Calculated properties

| formula | symmetry | system | theory | remark | result | experimental value |
|---|---|---|---|---|---|---|
| WNbGeSi$_3$ | P4mm | neutral vacant Ge site (Va$_\text{Ge}$), 24-atom cell | r2SCAN+rVV10 | - | electronic density of states near the Fermi level (within about 0.4 eV) 0.407 states/eV per atom | - |
| BaCaZnIn | F-43m | (110) surface, 11.1 Å film | HSE06 | - | computed energy band gap 0.0 eV | - |
| VCrTlI$_6$(11$\bar{2}$0) slab | P312 | 7.1 Å film | PBEsol | - | valence band maximum below the vacuum level 5.0 eV | - |
| n = 2 Ruddlesden–Popper Ti$_2$Sr$_3$O$_7$ | - | Sb incorporated on the Ti sublattice (Sb$_\text{Ti}$), 1 in 8 | r²SCAN | doubtful: the moment doesn't fit the electron count, so bands are partly filled on this k-mesh | total magnetic moment per cell 0.556 μB; maximum spin magnetic moment on a single atom 0.099 μB | - |
| scheelite-type ScVO4 | I41/a | - | HISS | - | computed lowest direct bandgap 4.847 eV | ScVO4 (I41/amd): optical gap = 3.49 eV (77 K, lowest band of the luminescence excitation spectrum) |
| InZr$_6$C(11$\bar{2}$0) slab | R$\bar{3}$ | 4.3 Å film | r²SCAN | - | computed energy band gap 0.0 eV | - |
| Ga$_2$MnO$_4$(110) slab | C2/m | 8.6 Å film | HSE06 | not the ground state | mean distance to the closest neighbouring atom 1.873 Å; z$_{max}$ − z$_{min}$ of the slab's atomic positions 7.391 Å; smallest interatomic separation 1.794 Å | - |
| Rh2Co3 | R-3m | (10-11) surface, 8.9 Å film | PBEsol | - | specific surface energy 2.6 J m⁻² | - |
| V2MoSi | P42/mmc | - | rev-vdW-DF2 | - | electronic density of states near the Fermi level (within about 0.4 eV) 0.839 states/eV per atom | - |
| TiSrO$_3$(11$\bar{2}$0) slab | R$\bar{3}$ | 5.4 Å film | HSE06 | - | computed lowest direct bandgap 5.213 eV | bulk TiSrO3 (perovskite, Pm-3m): smallest direct gap = 3.75 eV (ellipsometry) |
| Sn$_5$Ge$_7$ | P2 | neutral vacant Ge site (Va$_\text{Ge}$) (site 1 of 4), 24-atom cell | r²SCAN | - | electronic density of states near the Fermi level (within about 0.4 eV) 0.249 states/eV per atom | - |
| SrPo | Fm-3m | (001) surface, 10.1 Å film | HISS+SOC | - | computed lowest direct bandgap 1.936 eV | - |
| W$_4$Ti$_2$CN$_5$ | P3m1 | neutral vacant W site (Va$_\text{W}$) (site 3 of 4), 48-atom cell | HSE06 | - | electronic density of states near the Fermi level (within about 0.4 eV) 0.329 states/eV per atom | - |
| ZnSc$_6$Se$_5$ | C2/m | - | r2SCAN+SOC | - | electronic density of states near the Fermi level (within about 0.4 eV) 0.391 states/eV per atom | - |
| NbTlOF$_4$(100) slab | C2 | 4.6 Å film | HSE06 | - | E$_{vac}$ − E$_{CBM}$ 3.6 eV | - |
| Hf4ZrSe6Te4 | P3m1 | Sb substituting for Te (site 2 of 4), 1 in 12 | HISS | - | electronic density of states near the Fermi level (within about 0.4 eV) 0.088 states/eV per atom | - |
| In$_4$Ag$_3$Ba | P4/mmm | Al incorporated on the In sublattice (Al$_\text{In}$), 25% Al | HSE06 | - | electronic density of states near the Fermi level (within about 0.4 eV) 0.388 states/eV per atom | - |
| HfSrP$_2$O$_8$ | C2/m | neutral vacant O site (Va$_\text{O}$) (site 1 of 3), 36-atom cell, from the pure elements | HSE06 | - | defect formation enthalpy ΔH$_f$ 4.8 eV | - |
| Ta$_3$LaO$_9$ | Pnma | neutral interstitial La (La$_\text{i}$), 52-atom cell, from the pure elements | optB88-vdW | doubtful: it includes the strain energy of another functional's geometry | defect formation enthalpy ΔH$_f$ -0.2 eV | - |
| AlGa$_3$N$_4$(010) slab | Cm | 7.9 Å film | r2SCAN+D3(BJ) | - | E$_{vac}$ − E$_{CBM}$ 3.6 eV | - |
| Ga$_2$InNi$_2$ | - | (10$\bar{1}$0) slab, about 11 Å thick (on the ordered crystal's own axes), with Al for the outermost Ga | MVS | - | E$_{vac}$ − E$_F$ 4.8 eV | - |
| Au$_2$BrI | Cmme | Co incorporated on the Au sublattice (Co$_\text{Au}$) (6-fold site), 1 in 16 | HSE06+D3(BJ) | - | substitutional energy -0.3 eV | - |
| Sr5CaO6 | C2/m | S substituting for O (site 2 of 2), 1 in 24 | HSE06 | - | substitutional energy 2.3 eV | - |
| Sc2FeAl4Ge2 | I4/mmm | (001) surface, 9.4 Å film | r²SCAN | - | specific surface energy 0.9 J m⁻² | - |